formula  symmetry  system  theory  result  observed
rhombohedral Ti3ON  R-3  spin-orbit: if heavy  isotropic Eliashberg theory in r2SCAN  isotropic Eliashberg Tc 7.6 K  -
monoclinic Bi5PbBa4  C2/m  spin-orbit: if heavy  Eliashberg theory (on r2SCAN's linear response, with PBEsol's spin-orbit correction)  isotropic Eliashberg Tc 4.5 K; r2SCAN superconducting critical temperature from the anisotropic Eliashberg equations with any spin–orbit coupling (SOC) correction applied 4.9 K; total EPC strength 1.26; ω_log (r2SCAN, with any SOC correction) 4.4 meV; electronic heat capacity coefficient calculated with r2SCAN, after any correction for spin-orbit interaction 28.94 mJ/(mol K²); London magnetic penetration depth of the defect-free crystal (r2SCAN plus any SOC correction) 111 nm  -
NbBi2  I4/mcm  spin-orbit: if heavy  Eliashberg theory (on r2SCAN's linear response, with PBEsol's spin-orbit correction)  isotropic Eliashberg Tc 1.9 K; r2SCAN superconducting critical temperature from the anisotropic Eliashberg equations with any spin–orbit coupling (SOC) correction applied 2.1 K; total EPC strength 0.60; ω_log (r2SCAN, with any SOC correction) 11.8 meV; electronic heat capacity coefficient calculated with r2SCAN, after any correction for spin-orbit interaction 7.08 mJ/(mol K²); London magnetic penetration depth of the defect-free crystal (r2SCAN plus any SOC correction) 82 nm  -
Sc6O5N  P-3m1  -  isotropic Eliashberg theory in r2SCAN  isotropic Eliashberg Tc 14.0 K  -
α-ThSi2-type LaSi2  I41/amd  -  isotropic Eliashberg theory in r2SCAN  isotropic Eliashberg Tc 1.9 K  superconducting temperature 2.3 K (tetragonal)
tetragonal Nb2TaHfC2N2  I4/mmm  -  isotropic Eliashberg theory in PBEsol  isotropic Eliashberg Tc 16.6 K  -
mitrofanovite Pt3Te4  R-3m  spin-orbit: if heavy  Eliashberg theory (on r2SCAN's linear response, with PBEsol's spin-orbit correction)  isotropic Eliashberg Tc 0.0 K; r2SCAN superconducting critical temperature from the anisotropic Eliashberg equations with any spin–orbit coupling (SOC) correction applied 0.0 K; total EPC strength 0.31; ω_log (r2SCAN, with any SOC correction) 10.0 meV; electronic heat capacity coefficient calculated with r2SCAN, after any correction for spin-orbit interaction 7.06 mJ/(mol K²); λ × mean-squared phonon energy from r2SCAN (SOC correction included, if any) 52 meV²  -
YRh4B4  P42/n  -  isotropic Eliashberg theory in r2SCAN  isotropic Eliashberg Tc 0.0 K  YRh4B4 (P42/nmc): superconducting temperature 11.34 K
cubic CoGe2 (cobalt digermanide)  Fm-3m  spin-orbit: if heavy  isotropic Eliashberg theory in r2SCAN  isotropic Eliashberg Tc 1.9 K  -
tetragonal AuY2C2  I4/mmm  spin-orbit: if heavy  Eliashberg theory (on r2SCAN's linear response, with PBEsol's spin-orbit correction)  isotropic Eliashberg Tc 0.4 K; r2SCAN superconducting critical temperature from the anisotropic Eliashberg equations with any spin–orbit coupling (SOC) correction applied 0.5 K; total EPC strength 0.39; ω_log (r2SCAN, with any SOC correction) 29.7 meV; electronic heat capacity coefficient calculated with r2SCAN, after any correction for spin-orbit interaction 6.79 mJ/(mol K²); London magnetic penetration depth of the defect-free crystal (r2SCAN plus any SOC correction) 55 nm  -
Mo3Tc2Si3  I4/m  spin-orbit: if heavy  isotropic Eliashberg theory in r2SCAN  isotropic Eliashberg Tc 15.3 K  -
Ge4Te5  P-3m1  spin-orbit: if heavy  Eliashberg theory (on r2SCAN's linear response, with PBEsol's spin-orbit correction)  isotropic Eliashberg Tc 3.1 K; r2SCAN superconducting critical temperature from the anisotropic Eliashberg equations with any spin–orbit coupling (SOC) correction applied 4.3 K; total EPC strength 0.81; ω_log (r2SCAN, with any SOC correction) 7.3 meV; electronic heat capacity coefficient calculated with r2SCAN, after any correction for spin-orbit interaction 14.79 mJ/(mol K²); London magnetic penetration depth of the defect-free crystal (r2SCAN plus any SOC correction) 97 nm  -
tetragonal MoTi4N2  I4/mmm  spin-orbit: if heavy  isotropic Eliashberg theory in r2SCAN  isotropic Eliashberg Tc 6.5 K  -
Ca4ZnSi7  C2  -  isotropic Eliashberg theory in r2SCAN  isotropic Eliashberg Tc 0.3 K  -
hexagonal ReTiGe  P-62m  spin-orbit: if heavy  Eliashberg theory (on r2SCAN's linear response, with PBEsol's spin-orbit correction)  isotropic Eliashberg Tc 0.0 K; r2SCAN superconducting critical temperature from the anisotropic Eliashberg equations with any spin–orbit coupling (SOC) correction applied 0.0 K; total EPC strength 0.29; ω_log (r2SCAN, with any SOC correction) 20.7 meV; electronic heat capacity coefficient calculated with r2SCAN, after any correction for spin-orbit interaction 2.02 mJ/(mol K²); λ × mean-squared phonon energy from r2SCAN (SOC correction included, if any) 160 meV²  -
tetragonal Zn2LiGeO4  I-42m  spin-orbit: if heavy  isotropic Eliashberg theory in r2SCAN  isotropic Eliashberg Tc 8.0 K  -
tetragonal Sn4Pa  I4/m  -  isotropic Eliashberg theory in PBEsol  isotropic Eliashberg Tc 0.0 K  -
orthorhombic Sc2Si3  Fdd2  -  isotropic Eliashberg theory in r2SCAN  isotropic Eliashberg Tc 0.2 K  -
rocksalt vanadium carbide  -  spin-orbit: if heavy  isotropic Eliashberg theory in r2SCAN  isotropic Eliashberg Tc 18.1 K  superconducting temperature 3.2 K (NaCl type, after C+ ion implantation)
monoclinic V2TiC3  P21/m  spin-orbit: if heavy  isotropic Eliashberg theory in r2SCAN  isotropic Eliashberg Tc 8.0 K  -
tetragonal MoV2Si  P42/mmc  spin-orbit: if heavy  isotropic Eliashberg theory in r2SCAN  isotropic Eliashberg Tc 0.7 K  -
trigonal barium disilicide  -  -  isotropic Eliashberg theory in PBEsol  isotropic Eliashberg Tc 0.3 K  superconducting temperature 6.8 K (at the onset, from the electrical resistivity)
Na4B5C5  Cm  -  isotropic Eliashberg theory in PBEsol  isotropic Eliashberg Tc 32.9 K  -
Ti4Al2CO  P-3m1  -  isotropic Eliashberg theory in r2SCAN  isotropic Eliashberg Tc 0.2 K  -
BaPb  Cmcm  -  isotropic Eliashberg theory in PBEsol  isotropic Eliashberg Tc 0.0 K  -
orthorhombic RuTcY  Cmcm  -  isotropic Eliashberg theory in r2SCAN  isotropic Eliashberg Tc 2.2 K  -
orthorhombic Ru5Si3  Pbam  spin-orbit: if heavy  isotropic Eliashberg theory in r2SCAN  isotropic Eliashberg Tc 4.7 K  -
rock-salt YS  Fm-3m  spin-orbit: if heavy  isotropic Eliashberg theory in r2SCAN  isotropic Eliashberg Tc 4.4 K  superconducting temperature 1.9 K (NaCl type, 10% vacancies)
TiNb2  P-3m1  -  isotropic Eliashberg theory in r2SCAN  isotropic Eliashberg Tc 11.9 K  TiNb2 (Im-3m): superconducting temperature 9.3 K
Nb6C5N  C2/m  -  isotropic Eliashberg theory in r2SCAN  isotropic Eliashberg Tc 16.3 K  -
tetragonal In2CdLi  P4/mmm  spin-orbit: if heavy  isotropic Eliashberg theory in r2SCAN  isotropic Eliashberg Tc 1.3 K  -
rock-salt NbC  Fm-3m  -  isotropic Eliashberg theory in r2SCAN  isotropic Eliashberg Tc 16.3 K  superconducting temperature 12 K (NaCl type, 0.5-3% vacancies)